First-principles data

Q: What does DFT-PBEsol give for Mo5Mn3 (P4/mmm)?
A: The formation enthalpy is 0.15 eV/atom.

Q: What does mBEEF give for HfSn2Se6 (R-3) ((0001) plane strained biaxially by +2%)?
A: The calculated lowest direct band-gap energy E_dir is 0.796 eV.

Q: What does HISS give for Co2InAg3Ru4 (Amm2)?
A: The density of states N(E) averaged over approximately E_F ± 0.2 eV is 0.378 states/eV per atom, the spin polarization near the Fermi level is -18.47 % and the largest on-site spin moment is 2.276 μ_B.

Q: What does DFT-HSE06 give for Mg6TiSe8 (Fm-3m)?
A: The crystal density is 4.281 g/cm^3, the avg. NN distance r_NN is 2.655 Å, the a is 10.86 Å and the average distance from the Se site to the atoms in its nearest-neighbour shell is 2.698 Å.

Task: estimate the SCAN+rVV10 result for fct iron platinum.
Answer: density of states N(E) averaged over approximately E_F ± 0.2 eV 0.581 states/eV per atom, average electron speed at the Fermi level 5.662 10⁵ m/s, spin polarization near the Fermi level -50.68 % and largest on-site spin moment 3.209 μ_B
In experiments on FePt (P4/mmm), the ordered moment is 2.8 μB (for Fe, by neutron diffraction, on a bulk sample).

Task: estimate the DFT-r2SCAN result for BiAlF6 (R-3) (remark: doubtful).
Answer: hole effective mass (harmonic mean over directions) 8.822 m₀

Task: estimate the SCAN result for Sr2PtPd3Ga4 (P-4m2) (remark: doubtful: it includes the strain energy of another functional's geometry).
Answer: formation enthalpy -0.84 eV/atom

Q: What does r2SCANh give for MnGeBr4 (C2/m)?
A: The largest on-site spin moment is 4.647 μ_B.

Task: estimate the DFT-PBEsol result for SnHgS2 (P3m1) (at p = 2 GPa).
Answer: calculated band gap E_g 0.21 eV

Q: What does rev-vdW-DF2 give for Hf2Zr2S5Se3 (Pm)?
A: The hole effective mass (harmonic mean over directions) is 0.258 m₀.

Task: estimate the DFT-r2SCAN result for In6GaAs6Sb (R3m) ((0001) plane strained biaxially by +2.4%).
Answer: strain along the (0001) plane normal -1.316 %

Task: estimate the PET-OMat-S (machine-learned potential) result for PdCu2Si (P4/mmm).
Answer: lowest Γ-point phonon frequency excluding acoustic modes (imaginary reported as negative) 84.31 1/cm

Q: What does DFT-HSE06 give for Sc6Se5 (C2/m)?
A: The formation enthalpy is -1.57 eV/atom.

Q: What does PBEsol+DMFT give for Co2RhAl (P4/mmm)?
A: The largest long-lived d-shell local moment in the paramagnetic state is 0.825 μ_B, the maximum instantaneous local moment of a d shell is 1.613 μ_B and the quasi-particle mass in units of the bare band mass is 2.290.

Q: What does LAK give for double perovskite strontium aluminum niobate?
A: The conduction-band effective mass is 0.96 m₀.

Task: estimate the DFT-PBEsol result for TaW5Cr (Fmm2).
Answer: density of states N(E) averaged over approximately E_F ± 0.2 eV 0.497 states/eV per atom, polycrystalline shear modulus in the Voigt-Reuss-Hill approximation 134.3 GPa, Young's modulus (Voigt–Reuss–Hill average) 349.9 GPa, Poisson's ratio ν_H in the Hill approximation 0.303, polycrystalline longitudinal sound velocity 5.162 km/s and shear sound speed (polycrystalline) 2.747 km/s